{"compound": "CaSnC₂O₆", "space_group": "#14", "method": "r²SCAN+rVV10", "computed energy gap [eV]": 4.70}
{"compound": "Li3In2Se4F", "space_group": "R-3m", "method": "r2SCAN meta-GGA", "heat of formation [eV atom⁻¹]": -1.32}
{"compound": "SnInAu₂ScTh", "space_group": "#156", "method": "r2SCAN meta-GGA", "heat of formation [eV atom⁻¹]": -0.71}
{"compound": "Sn₅MgN₄", "space_group": "#156", "method": "r²SCAN+rVV10", "volume [Å³/atom]": 18.4}
{"compound": "AuAgSrGe", "space_group": "#63", "method": "r2SCAN meta-GGA", "magnetization M [μ_B/atom]": 0.00}
{"compound": "CuS", "space_group": "#164", "expt.": "CuS (P63/mmc): volume = 16.97 Å³/atom (diffraction)", "method": "r²SCAN+rVV10", "volume [Å³/atom]": 17.0}
{"compound": "MgSc₅Si", "space_group": "#123", "method": "r2SCAN meta-GGA", "heat of formation [eV atom⁻¹]": -0.18}
{"compound": "Ca2Mg3CdNiS7", "space_group": "R3m", "method": "r2SCAN meta-GGA", "heat of formation [eV atom⁻¹]": -1.54}
{"compound": "Pt3RhO5", "space_group": "Pnma", "method": "r2SCAN meta-GGA", "max. atomic moment [μB]": 0.32, "μ_0M_s [T]": 0.00, "absolute spin polarisation at the Fermi level [%]": 0.00, "E(lowest non-FM order) − E(FM) [meV per magnetic atom]": -4}
{"compound": "Sn₂InCo", "space_group": "#12", "method": "r2SCAN meta-GGA", "magnetization M [μ_B/atom]": 0.00}
{"compound": "CaAg4MgO4", "space_group": "P-3m1", "method": "r2SCAN meta-GGA", "remark": "the magnetic order is undecided", "max. atomic moment [μB]": 0.25, "μ_0M_s [T]": 0.05, "absolute spin polarisation at the Fermi level [%]": 31, "E(lowest non-FM order) − E(FM) [meV per magnetic atom]": 0.0}
{"compound": "Co₉Ge₄B₂", "space_group": "#121", "method": "PBEsol+DMFT at 600 K with a fixed double counting, paramagnetic", "PM-state E_gap (DMFT) [eV]": 0.0, "mass enhancement m*/m from DFT+DMFT": 1.52, "linear specific-heat coefficient γ (DMFT, per f.u.) [mJ/(mol K²)]": 56.6, "maximum DMFT instantaneous local moment √⟨m_z²⟩ [μB]": 1.42, "largest long-lived local moment along one axis in paramagnetic DMFT [μB]": 0.27}
{"compound": "GaMn₂Mg", "space_group": "#139", "method": "r2SCAN meta-GGA", "shear modulus G [GPa]": 42, "Young's modulus E [GPa]": 104}
{"compound": "V₂CuO₆", "space_group": "#5", "method": "r²SCAN+U", "mass density [g/cm3]": 3.11, "energy above the convex hull of competing phases [meV per atom]": 41}
{"compound": "Al₅Mn₂(101̄0)", "space_group": "#194", "method": "r2SCAN meta-GGA", "surface energy [J m⁻²]": 1.60}
{"compound": "In3O4", "space_group": "Fd-3m", "method": "r2SCAN meta-GGA", "volume [Å³/atom]": 14.2}